PBE+U predicts that GeMn4O7 (space group P63) has a lattice parameter along the a axis of 8.183 Å and a lattice constant c of 5.017 Å. DFT-PBE predicts that LuCoMnO4 (space group R3m) ((0001) in-plane biaxial strain of -1.5%) has a highest spin moment of any atom of 3.566 μB, a strain energy of 4.177 meV atom⁻¹ and a mean in-plane stress (negative in compression) of -3.473 GPa. DFT (LDA) gives a sheet of W2MoS5Se (remark: doubtful) an ionization energy of 6.06 eV. DFT-PBE gives TlInSSe (space group P4/mmm) ((100) in-plane biaxial strain of +1.2%) an electronic density of states near the Fermi level (within about 0.2 eV) of 0.521 states/eV per atom, a mean magnitude of the group velocity on the Fermi surface of 6.996 10⁵ m/s, a strain energy of 1.424 meV atom⁻¹ and a mean in-plane stress (negative in compression) of 0.783 GPa. DFT-PBEsol predicts that Ru6GeAs (space group R-3m) has a calculated density of 11.33 g/cc, a mean nearest-neighbour (NN) spacing of 2.489 Å, a lattice parameter along the a axis of 4.254 Å, a lattice constant c of 21.16 Å and a mean As-site bond distance (CN = 8) of 2.516 Å. DFT-PBEsol gives tantalum phosphide (TaP) (space group P63/mmc) (under 5 GPa pressure) (remark: without LO-TO splitting) a highest optical phonon frequency at Γ of 446 cm^-1. As measured, TaP (I41md) at ambient pressure has a highest zone-centre phonon of 411 cm⁻¹ (single crystal, Raman at room temperature). rev-vdW-DF2 predicts that lead(II) oxide (PbO) (space group Pmn21) ((010) in-plane biaxial strain of +0.8%) has a distance from lead to the furthest atom in its first coordination sphere of 2.399 Å and a strain along the (010) plane normal of -0.598 %. RPBE predicts that Li2MgMn3O8 (space group R-3m) has a total magnetic moment per atom of 0.64 μB/atom. Measurements on Li2MgMn3O8 (P4332) find a net moment of 0.643 μB/atom (roughly, at 1.8 K, by magnetisation measurements, on a polycrystal). DFT-r2SCAN gives Ag3Fe3MnO8 (space group R-3m) a total magnetic moment per atom of 0.80 μB/atom. DFT-r2SCAN gives HfTiIr2Si4 (space group Pm) (-1% uniaxial strain along [010]) an atomic volume of 14.7 Å³ per atom. PET-OMat-S (machine-learned potential) predicts that W2MoSi6 (space group C222) (-2.4% biaxial strain in the (010) plane) has an atomic volume of 13.1 Å³ per atom. PET-OMat-S (machine-learned potential) predicts that Ba2HgCdO4 (space group P4/mmm) has a min. optical phonon freq. at Γ (imag. as negative) of -63.42 cm^-1. DFT-r2SCAN gives hexagonal La2O3 (space group P-3m1) (-0.5% biaxial strain in the (0001) plane) a computed band-gap energy of 4.32 eV. In experiments on unstrained La2O3 (P-3m1), the band gap is 5.34 eV (optical spectra). EAM (force field) predicts that hexagonal Mg2Ni ((10-10) in-plane biaxial strain of +2.4%) has an atomic volume of 19.6 Å³ per atom. When unstrained Mg2Ni (P6222) is measured, the volume is 17.25 Å³/atom (diffraction). DFT-PBEsol predicts that YLuTa2O8 (space group P2) (+1.2% biaxial strain in the (010) plane) has a computed minimum vertical band gap of 4.335 eV. DFT-PBEsol gives ordered Ge0.25Si0.75O2 (space group P3) a lattice parameter along the a axis of 5.082 Å, a lattice constant c of 8.753 Å, a calculated density of 2.416 g/cc, a mean nearest-neighbour (NN) spacing of 1.626 Å, a shortest Ge nearest-neighbour distance of 1.719 Å and a distance from germanium to the furthest atom in its first coordination sphere of 1.738 Å. DFT-PBEsol predicts that PdNiGe2 (space group P21/m) has a mean Pd-site bond distance (CN = 10) of 2.678 Å. DFT-PBEsol predicts that PbSnO2Se (space group I4mm) has an enthalpy of formation of -0.91 eV per atom. DFT-PBEsol predicts that Sn2WTeS8 (space group Pmm2) has a computed band-gap energy of 0.00 eV. SCAN predicts that Hf2IrAgSn2 (space group R3m) ([1-100] axis strained uniaxially by +0.8%) (remark: doubtful) has an electron effective mass m* of 0.45 mₑ. PBE+D3(BJ) gives AsAl2B3N6 (space group Amm2) an electronic density of states near the Fermi level (within about 0.4 eV) of 0.282 states/eV per atom. DFT-r2SCAN gives ordered Al0.5In0.5N (space group Cm) ((001) in-plane biaxial strain of -0.75%) a lattice parameter along the a axis of 12.03 Å, a lattice constant b of 3.278 Å, a lattice constant c of 5.799 Å, a calculated density of 5.553 g/cc, a mean nearest-neighbour (NN) spacing of 1.953 Å and a shortest In nearest-neighbour distance of 2.096 Å. PBE0 gives Hg4SSe2Te (space group P3m1) (at the lattice parameters of Cd4SSe2Te) a computed minimum vertical band gap of 0.724 eV. SevenNet-0+D3(BJ) (machine-learned potential) predicts that ordered Cs0.5Na0.5F (space group R-3m) has a polycrystalline shear modulus in the Voigt-Reuss-Hill approximation of 15.27 GPa, an isotropic Young's modulus in the Voigt–Reuss–Hill (VRH) scheme of 39.39 GPa, an elastic constant C11 of 47.60 GPa, an elastic constant C12 of 23.59 GPa, an elastic constant C13 of 21.03 GPa and an elastic constant C33 of 54.30 GPa.